| Compound | Space group | Case | Method | Calculated electronic band gap [eV] | measured |
|---|---|---|---|---|---|
| ilmenite-type CaSnO3 | - | (0001) biaxial strain, ε = -1.5% | TPSSh | 4.47 | unstrained CaSnO3 (R-3): band gap = 4.4 eV (powder, optical absorption) |
| Ge2Sb2Se5 | P3m1, No. 156 | - | r2SCAN+rVV10 | 0.00 | - |
| Cd6S2Se3Te | Cm, No. 8 | - | GW (G₀W₀@r2SCAN) | 1.30 | - |
| MgTaO3 | Cmcm, No. 63 | - | HSE06 | 0.00 | - |